DFT results

tetragonal Y5Ta2N5 [I4/mmm]; r²SCAN; B_0: 168 GPa
AlGe2AsO8 [Cmmm]; r²SCAN; B_0: 244 GPa
Ca11AgCo8Ge12O48 [C2]; r2SCAN+U; B_0: 137 GPa
tetragonal Cu2TaS4 [I-42m]; r2SCAN+D4; B_0: 27 GPa
cubic ScCuSb [F-43m]; r²SCAN; B_0: 92 GPa
α-titanium silicocarbide; r²SCAN; B_0: 193 GPa [observed: bulk modulus 185.6 GPa]
triclinic TiNb4S4 [P-1]; r²SCAN; B_0: 129 GPa
orthorhombic YF3 [Pnma]; r2SCAN+rVV10; B_0: 132 GPa
trigonal Ca8Ga2As2Se7 [P-3m1]; r2SCAN+rVV10; B_0: 56 GPa
tetragonal Mg2SnSiP4 [I-4]; r2SCAN+rVV10; B_0: 72 GPa
trigonal IrAuSn2 [P-3m1]; r2SCAN+rVV10; B_0: 130 GPa
orthorhombic GeSiTe [Cmcm]; r2SCAN+D4; B_0: 34 GPa
orthorhombic ThPdSn [Pnma]; LDA; B_0: 121 GPa
monoclinic Zn23PdO24 [C2/m]; r²SCAN; B_0: 182 GPa
Mg3Mn2O6 [C2/m]; r2SCAN+U; B_0: 125 GPa
monoclinic AgPd7S8 [P2/m]; r²SCAN; B_0: 120 GPa
Sc4TiTaC5 [Cm]; r²SCAN; B_0: 162 GPa
trigonal CoRuCu [P3m1]; r²SCAN; B_0: 215 GPa
tetragonal bismuthyl bromide [P4/nmm]; r2SCAN+rVV10; B_0: 44 GPa
orthorhombic CsLaTe2 [Pmmn]; r2SCAN+rVV10; B_0: 27 GPa
monoclinic TlLa4AlTiTa4O20 [P21]; r²SCAN; B_0: 142 GPa
trigonal Sr5V3O13 [P-3]; r2SCAN+U; B_0: 75 GPa
rhombohedral Co4AlSi3 [R3]; r²SCAN; B_0: 214 GPa
orthorhombic Ta2Pd3Te5 [Pnma]; r2SCAN+rVV10; B_0: 39 GPa